- CdO (F-43m): GGA-PBEsol Voigt–Reuss–Hill shear modulus 15.77 GPa, VRH-averaged elastic modulus E 45.04 GPa, elastic modulus C11 113.4 GPa, elastic modulus C12 100.7 GPa, elastic modulus C44 28.46 GPa, Voigt-Reuss-Hill Poisson ratio ν_VRH 0.428
- B2NP (P-6m2), at 2 GPa: PBE+D3(BJ) orientationally averaged effective hole mass (harmonic average) 0.095 mₑ
- RuCu3 (Pmmm): PET-OMat-S (machine-learned potential) (remark: without LO-TO splitting) maximum zone-center phonon frequency (no LO-TO splitting) 236 cm⁻¹
- LiCdAuSn (F-43m), on the lattice of LiInAuSn: r²SCAN mean nearest-neighbor separation 2.983 Å, average of the 8 shortest interatomic distances from the Cd site 2.983 Å
- ilmenite-type MgTiO3, 5 GPa: PET-MAD-S 1.6 (machine-learned potential) lowest q = 0 optical phonon frequency ν_opt (minus sign if imaginary) 236.7 cm⁻¹
- WC-type NbN, ε_biax = -0.5% in the (0001) plane: PET-MAD-S 1.6 (machine-learned potential) E_strained − E_unstrained 0.984 meV/atom, average in-plane normal stress (+ tensile, − compressive) -2.888 GPa
- KNaFeF4 (Fmm2): MACE-MPA-0 (machine-learned potential) volume per atom 16.0 Å^3/atom
- AgScSe2 (I4_1/amd): MACE-MPA-0 (machine-learned potential) energy relative to the P4/mmm phase -83.90 meV/atom
- Ge2InSbTe5 (P3m1), uniaxially strained by -3% along [1-100]: rVV10 E_strained − E_unstrained 3.480 meV/atom, longitudinal stress in uniaxial tension (+) or compression (−) -1.174 GPa
- ordered Ga0.25Al0.75S (I-42m), 5 GPa: GGA-PBEsol volume per atom 17.5 Å^3/atom
- rutile SnO2: DFT-LDA (remark: without LO-TO splitting) maximum zone-center phonon frequency (no LO-TO splitting) 755 cm⁻¹; vs observed: highest zone-centre phonon 779.2 cm⁻¹ (rutile, powder, Raman)
- zinc blende ZnS, ε_biax = +1% in the (111) plane: GGA-PBE volume per atom 20.5 Å^3/atom; vs observed: unstrained ZnS (F-43m): volume 20.51 Å³/atom (diffraction)
- GaAlO3 (R-3c): MACE-MPA-0 (machine-learned potential) lowest q = 0 optical phonon frequency ν_opt (minus sign if imaginary) -166.2 cm⁻¹
- Ta2O5 (Cmmm), uniaxially strained by +2% along [010]: DFT-LDA (remark: without LO-TO splitting) maximum zone-center phonon frequency (no LO-TO splitting) 862 cm⁻¹
- TlInS3 (R3m), ε_biax = -1% in the (0001) plane: MACE-MPA-0+D3(BJ) (machine-learned potential) volume per atom 21.9 Å^3/atom
- ordered Mg0.75Cd0.25GeO2 (Pm): GGA-PBE orientationally averaged effective hole mass (harmonic average) 1.879 mₑ